Calculated properties

Q: What does RS-DDH give for C16H6Cl2N4 [#14] (under 4 GPa pressure)?
A: The calculated energy gap is 2.3 eV.

Q: What does DD-r2SCANH give for SO2 [#41] (under 1 GPa pressure)?
A: The calculated minimum direct energy gap is 7.445 eV.

Task: estimate the LDA+U result for HfZrSr2O6 [#225] (keeping the Sr2ZrTiO6 lattice).
Answer: average electron effective mass 0.44 m0

Q: What does HSE06 give for Cd2Pb2S3Se [#160] (keeping the Pb2Zn2S3Se lattice)?
A: The calculated minimum direct energy gap is 1.625 eV.

Task: estimate the HSE06+BSE result for BBr3 [#176] (under 8 GPa pressure).
Answer: binding energy of the lowest Q = 0 exciton 0.827 eV and n at 589 nm including e–h interaction 2.240

Q: What does r2SCAN give for NiPt2Co3Mo2 [#119] (remark: doubtful)?
A: The E_f is 0.0 eV/atom.

Q: What does PET-OMAD-S (machine-learned potential) give for Pb2IrCa [#63]?
A: The V/N is 24 Å3/atom.

Experiment gives HfS2 (1T layered, P-3m1) a band gap of 2.0 eV.
Q: What does rev-vdW-DF2 give for HfS2 [#205]?
A: The calculated energy gap is 0.4 eV.

Task: estimate the revTPSS result for AlYLaMg [#131] (remark: doubtful: it includes the strain energy of another functional's geometry).
Answer: energy relative to the ordered F-43m structure 19.40 meV per atom

Task: estimate the PET-MAD-S 1.6 (machine-learned potential) result for Pb4SnS3Se2 [I4/mmm] (remark: without LO-TO splitting).
Answer: highest phonon wavenumber at q = 0 (without LO–TO splitting) 222 cm⁻¹

Task: estimate the r2SCAN+rVV10 result for AlIn4N4Sb [#160].
Answer: V/N 17 Å3/atom

Task: estimate the MACE-MPA-0 (machine-learned potential) result for BaSc2Te4O12 [P-1].
Answer: E_f -2.1 eV/atom

Q: What does N12 give for Sn4SSeTe2 [#65] (under 1 GPa pressure)?
A: The calculated energy gap is 0.0 eV.

Measurements on PBr5 (Pbcm) find a formation enthalpy of -280 kJ/mol, or -0.484 eV/atom (298 K).
Q: What does r2SCAN+D3(BJ) give for PBr5 [#129]?
A: The E_f is -0.4 eV/atom.

As measured, ZrO (Fm-3m) has a volume of 12.33 Å³/atom (diffraction).
Q: What does PET-MAD-S 1.6 (machine-learned potential) give for hexagonal ZrO [P-62m]?
A: The V/N is 13 Å3/atom.

Q: What does HSEsol give for NiCoPt2Ge2 [#115]?
A: The DOS within ~0.2 eV of EF is 0.262 states/eV per atom.